Computed values

YLuF6 (P2/m)
functional: DFT (PBEsol)
volume: 14.0 Å³/atom

Zr2AlC MAX phase (P63/mmc, #194), biaxial ε∥ = -1%, (0001) plane
functional: DFT (PBEsol)
volume: 16.8 Å³/atom

VMoS3Se (P3m1, #156), constrained to the TaMoS3Se lattice
functional: PBE+D3(BJ)
mean distance to the nearest neighbour: 2.412 Å
mean distance from the V site to its 6 nearest neighbours: 2.425 Å

WNb2Mo3Co7 (R3m, #160), biaxial ε∥ = +1.5%, (11-20) plane
functional: r2SCAN meta-GGA
density of states within about 0.4 eV of the Fermi level: 1.026 states/eV per atom
spin polarisation near the Fermi level: -25.51 %
largest spin moment on one atom: 1.911 μB

theta-Al2O3 (C2/m, #12), biaxial ε∥ = +1%, (001) plane
functional: PET-MAD-S 1.6 (machine-learned potential)
energy relative to the unstrained cell: 2.361 meV/atom
mean in-plane stress, positive in tension: 4.011 GPa

ZrPtS4 (P3m1, #156)
functional: PBE+D3(BJ)
elastic constant C33: 41.82 GPa
elastic constant C44: 10.94 GPa
Poisson's ratio (Hill average): 0.255

FeZn13 (C2/m, #12), biaxial ε∥ = +1.5%, (001) plane
functional: AM05
volume: 13.5 Å³/atom
lab value: unstrained FeZn13 (C2/m): volume 14.66 Å³/atom (293 K, diffraction)

Cd5Zn5S2Te8 (Cm, #8), biaxial ε∥ = -1%, (100) plane
functional: DFT (PBEsol)
energy relative to the unstrained cell: 1.582 meV/atom
mean in-plane stress, positive in tension: -0.883 GPa

Li2SbNbO6 (R-3, #148)
functional: DFT (PBE)
remark: without LO-TO splitting
highest zone-center phonon: 796 cm-1

HfSnO4 (P21/m, #11), biaxial ε∥ = +1%, (010) plane
functional: DFT (PBEsol)
electron effective mass: 0.41 m_e

Sc4CrB3 (P63/mmc, #194)
functional: DFT (PBE)
volume: 16.7 Å³/atom

PbSiCSn (P3m1, #156), constrained to the GeSiCSn lattice
functional: DFT-LDA
mean distance to the nearest neighbour: 2.200 Å
mean distance from the Pb site to its first shell of neighbours: 2.675 Å